PBEsol predicts that ordered Ta0.5Nb0.5Mo (space group Fm-3m) has a compression modulus of 241 GPa.

PBEsol gives F2Pb (space group Fm-3m) a compression modulus of 77 GPa. Measurements on F2Pb (Fm-3m) find a bulk modulus of 63 GPa (at 296 K, from adiabatic elastic data).

PBEsol gives ZrSiC2 (space group P3m1) (-3% biaxial strain in the (0001) plane) a compression modulus of 184 GPa.

PET-MAD-S 1.6 (machine-learned potential) predicts that TaMo2CN2 (space group P-6m2) has a compression modulus of 286 GPa.